Ni₅SbP (P4/mmm) / r2SCAN / ΔH_f -0.3 eV per atom
benjaminite Ag₃Bi₇S₁₂ / r2SCAN / ΔH_f -0.4 eV per atom
Sr₂SnSbSe₅ (Cmc2₁) / r2SCAN+rVV10 / ΔH_f -1.2 eV per atom
Zr₂RhAu (P4/mmm) / r2SCAN / ΔH_f -0.6 eV per atom
Ba₆Pd₂PtAg (R3) / r2SCAN / ΔH_f -0.5 eV per atom
YZn17Al (R3m) / r2SCAN / ΔH_f -0.1 eV per atom
CaGe2VO7 (C2) / r2SCAN+U / ΔH_f -2.4 eV per atom
Gd₃Pd₂ (P2₁/c) / r2SCAN / ΔH_f -0.7 eV per atom
Ga₄CO₄ (Cmc2₁) / r2SCAN / ΔH_f -1.5 eV per atom
NbNi3 (Pmmn) / r2SCAN / ΔH_f -0.3 eV per atom [measured: formation enthalpy = -130 kJ/mol, or -0.33 eV per atom (give or take 0.049, by calorimetry)]
Hf2PdGa2 (P4/mbm) / r2SCAN / ΔH_f -0.7 eV per atom
Mn2Pd2Au3 (C2/m) / r2SCAN / ΔH_f -0.4 eV per atom
Mg3Ag3AuZn2 (P-62m) / r2SCAN / ΔH_f -0.2 eV per atom
Ba₂CuZrTe₅ (Cmc2₁) / r2SCAN+rVV10 / ΔH_f -1.3 eV per atom
Zr₁₀GaSb₆ (P3̄1m) / r2SCAN / ΔH_f -0.8 eV per atom
Ca₂PdAl (R3m) / r2SCAN+rVV10 / ΔH_f -0.5 eV per atom
Ba10Ag4Au (R-3m) / r2SCAN / ΔH_f -0.2 eV per atom
LuNiH₄ (Cmcm) / r2SCAN / ΔH_f -0.5 eV per atom
La2PdCu3Al4 (P-4m2) / r2SCAN / ΔH_f -0.5 eV per atom
Ta₂Nb₅Ru (Pbam) / r2SCAN / ΔH_f -0.2 eV per atom
Mn₅V(PO₄)₆ (P1) / r2SCAN+U / ΔH_f -2.3 eV per atom
Sr3SiO (Pnma) / r2SCAN+rVV10 / ΔH_f -1.5 eV per atom
CaLaZn2Si2 (P-3m1) / r2SCAN / ΔH_f -0.6 eV per atom
Zn₄AsNI₂ (I4̄) / r2SCAN / ΔH_f -0.4 eV per atom
BaPt (P6₃/mmc) / r2SCAN / ΔH_f -0.9 eV per atom
AgPdO₂ (Pmna) / r2SCAN / ΔH_f -0.4 eV per atom
Ra₂PoF₈ (Imm2) / r2SCAN / ΔH_f -3.3 eV per atom
L12 ScPd₃ / r2SCAN / ΔH_f -0.9 eV per atom
Zr₅B₂Te (I4/mcm) / r2SCAN / ΔH_f -0.6 eV per atom
GdZn₁₂ (I4/mmm) / r2SCAN / ΔH_f -0.2 eV per atom
Cs₃CoCl₇ (P2₁/c) / r2SCAN+U+rVV10 / ΔH_f -1.5 eV per atom
Cs3Tb2TmS6 (C2/m) / r2SCAN+rVV10 / ΔH_f -2.2 eV per atom